DFT results

compound & space group & functional & remark & cell volume per atom [Å^3/atom] & measured \\
\hline
D019 WIr3 & P63/mmc & GGA-PBEsol & - & 14.3 & volume 14.35 Å³/atom (diffraction) \\
tetragonal Ti2Pt9In & P4/mmm & GGA-PBEsol & - & 15.2 & - \\
orthorhombic Na4LiI5 & Immm & PET-MAD-S 1.6 (machine-learned potential) & - & 31.9 & - \\
tetragonal MnNi6Cd & P4/mmm & MACE-MPA-0 (machine-learned potential) & - & 12.2 & - \\
trigonal CoPt2Ni9 & P-3m1 & GGA-PBEsol & - & 11.3 & - \\
hexagonal UPt3 & P63/mmc & r2SCAN meta-GGA & doubtful & 17.8 & volume 17.62 Å³/atom (diffraction) \\
rhombohedral B4PAsBi2 & R3m & r2SCAN meta-GGA & - & 16.5 & - \\
trigonal CaGeSeO6 & P312 & r2SCAN meta-GGA & - & 11.6 & - \\
cubic Cd3HgS4 & Pm-3m & r2SCAN meta-GGA & - & 20.6 & - \\
Ba4Pt8As3P & C222 & HSE06 hybrid DFT & - & 27.4 & - \\
Ga4AlP3As2 & F222 & PET-OMAD-S (machine-learned potential) & - & 21.2 & - \\
orthorhombic LiTiAlGa & Pmm2 & r2SCAN meta-GGA & - & 15.1 & - \\
tetragonal BaSrCd2Cr4O16 & P-4m2 & PET-MAD-S 1.6 (machine-learned potential) & - & 14.8 & - \\
orthorhombic Ir3Rh3Al2 & Pmmm & r2SCAN meta-GGA & - & 13.9 & - \\
trigonal Pd2NiTe6 & P-31m & r2SCAN meta-GGA & - & 24.6 & - \\
LaPt4Ga6 & P-6m2 & r2SCAN meta-GGA & - & 17.3 & - \\
monoclinic Ga8Al3 & C2/m & r2SCAN meta-GGA & - & 17.1 & - \\
tetragonal Ti2Co2Al & P4/mbm & EAM (force field) & doubtful: it relaxed to a cell whose proportions differ from the given one's by over 8% & 15.5 & - \\
monoclinic Ga5NPAs3 & Cm & GGA-PBEsol & - & 19.4 & - \\
cubic AmP & Fm-3m & r2SCAN meta-GGA & - & 23.7 & volume 23.29 Å³/atom (diffraction) \\
monoclinic V2Mo5 & C2/m & MACE-MPA-0 (machine-learned potential) & - & 15.1 & - \\
trigonal Ba9BiAs2O3 & P-3m1 & MACE-MPA-0 (machine-learned potential) & - & 32.7 & - \\
orthorhombic Pt4NiAl2Co3 & Amm2 & r2SCAN meta-GGA & - & 13.3 & - \\
monoclinic In5P4Sb & Cm & GGA-PBEsol & - & 27.0 & - \\